DFT results

| formula | space group | system | experimental value | functional | mean atomic volume [A^3/atom] |
|---|---|---|---|---|---|
| tetragonal LuNiBC | P4/nmm | - | - | LDA | 10.9 |
| cubic metallic rhodium (Rh) | Fm-3m | - | volume = 13.75 Å³/atom (diffraction) | GFN1-xTB (tight binding) | 14.3 |
| rock-salt CaSe | Fm-3m | at 3 GPa | - | MACE-MPA-0 (machine-learned potential) | 25.3 |
| Zn2SeTe | P-4m2 | at 4 GPa | - | Stillinger-Weber (force field) | 24.4 |
| antifluorite disodium sulfide | Fm-3m | - | volume = 23.39 Å³/atom (diffraction) | PBEsol | 23.0 |
| rock-salt titanium monocarbide | Fm-3m | under 3 GPa | TiC (Fm-3m) at ambient pressure: volume = 10.13 Å³/atom (diffraction) | MACE-MPA-0 (machine-learned potential) | 10.1 |
| tetragonal ordered Sc0.5Al0.5N | P-4m2 | - | - | SevenNet-l3i5 (machine-learned potential) | 12.5 |
| zinc-blende cadmium(II) sulfide | - | under 8 GPa | CdS (F-43m) at ambient pressure: volume = 24.81 Å³/atom (diffraction) | r2SCAN | 22.8 |